1. BBiGa3P3 in Amm2: HSE12s+SOC theoretical Eg^dir 0.785 eV
2. O5Ta2 in Cmmm, +2.4% biaxial strain in the (100) plane: DD-RSH-CAM+SOC theoretical Eg^dir 5.131 eV; vs experiment: unstrained O5Ta2 (Amm2): band gap 4.0 eV (powder, diffuse reflectance)
3. Ga2B2P3Sb in R3m: HSE theoretical Eg^dir 1.261 eV, harmonic mean of the directional hole effective masses 0.243 m0
4. CdHfNa2Se2Te2 in Fmm2: DD-PBE0 theoretical Eg^dir 2.388 eV
5. GeO5Y2 in Cmc21, -1% biaxial strain in the (001) plane: SCAN0 theoretical Eg^dir 4.963 eV
6. Fr3LaF6 in I4/m: BEEF-vdW theoretical Eg^dir 5.262 eV
7. BiOSbSr4 in I4mm: HSEsol theoretical Eg^dir 1.645 eV
8. Ag2BaS2SiTe2 in C2, +1.6% biaxial strain in the (001) plane: HSE theoretical Eg^dir 1.753 eV, E_strained − E_unstrained 1.749 meV per atom, ⟨σ∥⟩ (tension positive) 0.616 GPa
9. ZnSiN2 in R3m, at 2.5 GPa: HSE theoretical Eg^dir 2.104 eV
10. Al3As2CuSe2 in P-4m2: N12-SX theoretical Eg^dir 2.058 eV
11. ordered Zn0.4Cd0.6S0.2Se0.8 in Imm2, +1.5% biaxial strain in the (001) plane: HSE theoretical Eg^dir 1.772 eV, E_strained − E_unstrained 2.065 meV per atom, ⟨σ∥⟩ (tension positive) 0.845 GPa
12. PtS4Se2Sn2 in C2/m, +1% biaxial strain in the (100) plane, other dimensions held: HSE06+D3(BJ) theoretical Eg^dir 1.922 eV
13. CdCsCuSe2 in Cmme: mBJ theoretical Eg^dir 2.282 eV
14. MgPb2Se4Sn in C2/m: HSE theoretical Eg^dir 0.875 eV
15. PS3Sn in R-3, -2% uniaxial strain along [11-20]: GW (G₀W₀@PBE) theoretical Eg^dir 2.527 eV
16. InN4Sc2Y in Pmmm, +0.75% biaxial strain in the (010) plane: r²SCAN theoretical Eg^dir 1.097 eV
17. LaInO3 in P63/mmc, at 16 GPa: LAK theoretical Eg^dir 3.649 eV
18. SrCdO2 in Pnma, on the lattice of SrZnO2: DD-RSH-CAM theoretical Eg^dir 3.419 eV
19. ordered MgSe0.5Te0.5 in R-3m, at 1 GPa: MGGAC theoretical Eg^dir 2.508 eV
20. ScGaAlN3 in P3m1, +0.5% uniaxial strain along [1-100]: HSE theoretical Eg^dir 3.247 eV
21. ordered AlP0.8As0.2 in Imm2, at 4 GPa: PBEsol+D3(BJ) theoretical Eg^dir 1.140 eV
22. AgAlCd2Te4 in I-42m, on the lattice of Mg2AgAlTe4: PBEsol+D3(BJ) theoretical Eg^dir 0.873 eV
23. 2H-Te2W: DFT-LDA theoretical Eg^dir 0.956 eV
24. Mg5SeTe4 in I-4m2, -2% biaxial strain in the (001) plane: TASK theoretical Eg^dir 4.165 eV
25. PbSe2Zn in Pmn21: HISS theoretical Eg^dir 2.458 eV
26. Hf2PtS8Sn in C2/m: HSE theoretical Eg^dir 1.524 eV
27. β-V2O5 in P21/m, -2.4% biaxial strain in the (001) plane: DD-r²SCANH theoretical Eg^dir 3.492 eV; vs experiment: unstrained V2O5 (Pmmn): smallest direct gap 2.3 eV (powder, diffuse reflectance)
28. MgPSbSn in I212121, on the lattice of MgSnPAs: M06-HF theoretical Eg^dir 4.968 eV
29. AgHg2InS4 in I-42m, +1% uniaxial strain along [001]: r²SCAN+SOC theoretical Eg^dir 0.241 eV
30. ordered Ga0.25Al0.75Bi in P-4m2, on the lattice of GaAl3Sb4: GW (G₀W₀@HSE06) theoretical Eg^dir 0.634 eV
31. Cl6Cs2KY in Fm-3m: HSE theoretical Eg^dir 6.541 eV
32. ordered Sc0.25Ga0.25Al0.5N in P3m1, +0.5% uniaxial strain along [0001]: HSE theoretical Eg^dir 4.316 eV